FeB-type MnB in Pnma | HSE06 hybrid DFT | lattice constant a: 5.875 Å | lattice constant b: 2.956 Å | lattice constant c: 4.297 Å; vs experiment: a = 5.56, b = 2.977, c = 4.145 Å (diffraction, on the paper's own axes)